Calculated properties

Formula, Symmetry, Case, Theory, Result, experiment
Lu6Ge4O17, P2/c, -, r2SCAN meta-GGA, atomic volume 13.6 Å3/atom, volume 13.47 Å³/atom (diffraction)
Sr2GaGeN, P21/m, -, r2SCAN meta-GGA, calculated minimum direct band gap 0.90 eV, -
Er2Cu(SO4)2(SeO3)2, P-1, -, r2SCAN+U, shear modulus μ 32 GPa; modulus of elasticity 78 GPa, -
(310)-oriented Nb4CoSi surface, P4/mcc, without spin polarization, r2SCAN meta-GGA, surface energy σ 2.80 J/m², -
(01-12)-oriented Ga2Hf5N3 surface, R-3m, -, r2SCAN meta-GGA, E_vac − EF 3.43 eV, -
Sc4PdZn3, P4/mmm, -, r2SCAN meta-GGA, atomic volume 18.3 Å3/atom, -
BaGa2SiSe6, P1, -, QSGW with the vertex, vertex-corrected QSGW band gap 3.83 eV; vertex-corrected QSGW direct band gap 3.83 eV, "BaGa2SiSe6 (alloy, R3): band gap 2.88 eV; BaGa2SiSe6 (trigonal, R3): band gap 2.88 eV"
ZnCrO(PO4), C2/c, -, r2SCAN+U, density ρ 4.22 g/cm³; formation energy with respect to competing phases 54 meV/atom, -